Computed values

- InGa5P3Sb3 (P3m1): r2SCAN-L cell volume per atom 25.5 Å^3/atom
- α-CdP2, +2% biaxial strain in the (100) plane: PET-MAD-S 1.6 (machine-learned potential) cell volume per atom 23.9 Å^3/atom [lab value: unstrained CdP2 (Pna21): volume = 23.07 Å³/atom (diffraction)]
- NbMoAs4 (P2/m): PBEsol cell volume per atom 17.1 Å^3/atom
- C5H12N2S (P21/c), at 0.5 GPa: rVV10 cell volume per atom 8.4 Å^3/atom [lab value: C5H12N2S (P21/c) at ambient pressure: volume = 9.82 Å³/atom (293 K, diffraction)]
- Pt2NiZn (I4/mmm), no spin: PBEsol cell volume per atom 13.4 Å^3/atom
- BaB2PbO6 (R-3): SevenNet-0 (machine-learned potential) cell volume per atom 14.2 Å^3/atom
- Li8SnSiO8 (Amm2): PET-OMAD-S+D3(BJ) (machine-learned potential) cell volume per atom 9.4 Å^3/atom
- MgScNO (Pbcm), at 4.5 GPa: PET-MAD-S 1.6 (machine-learned potential) cell volume per atom 11.9 Å^3/atom
- TaCu2 (Fd-3m), +0.8% biaxial strain in the (110) plane: ADP (force field) cell volume per atom 14.4 Å^3/atom
- NbWMoS6 (P3m1), -1.5% uniaxial strain along [11-20]: r2SCAN+D3(BJ) cell volume per atom 18.1 Å^3/atom
- Mg2Ga2S2Se3 (P-3m1): r2SCAN+rVV10 cell volume per atom 22.0 Å^3/atom
- Co2Pt2NiAl (C2/m), spins parallel: vdW-DF2 cell volume per atom 14.1 Å^3/atom
- C12H8O4S4 (C2221), +1.2% biaxial strain in the (001) plane: rVV10 cell volume per atom 11.0 Å^3/atom [lab value: unstrained C12H8O4S4 (C2221): volume = 11.22 Å³/atom (293 K, diffraction)]
- Pd2CuSn (P4/mmm): PBEsol cell volume per atom 15.1 Å^3/atom
- K2Ti4O9 (C2/m), at 4 GPa: SevenNet-l3i5 (machine-learned potential) cell volume per atom 13.1 Å^3/atom
- CoTeCl (P21/m): vdW-DF2 cell volume per atom 23.5 Å^3/atom
- Pd2Cu13 (P-1), -1.5% biaxial strain in the (001) plane: PET-OMat-S (machine-learned potential) cell volume per atom 12.2 Å^3/atom
- Fe4Co2PtNi3 (Amm2), at 12 GPa: PET-OMat-S (machine-learned potential) cell volume per atom 10.5 Å^3/atom
- Sr2CaGa2P4 (P1), +1.5% uniaxial strain along [100]: PET-MAD-S 1.6 (machine-learned potential) cell volume per atom 24.2 Å^3/atom
- RaAg2SiTe4 (I222): r²SCAN cell volume per atom 33.9 Å^3/atom
- Ta2Nb7 (C2/m), at 2 GPa: r²SCAN cell volume per atom 17.8 Å^3/atom
- Sb2SSe2 (C2/m), at 0.5 GPa: rev-vdW-DF2 cell volume per atom 26.4 Å^3/atom
- ZrSSe (Pmn21): HSE06+D3(BJ) cell volume per atom 23.0 Å^3/atom
- ordered Mg0.2Hg0.8S (P63mc): HSE06 cell volume per atom 25.4 Å^3/atom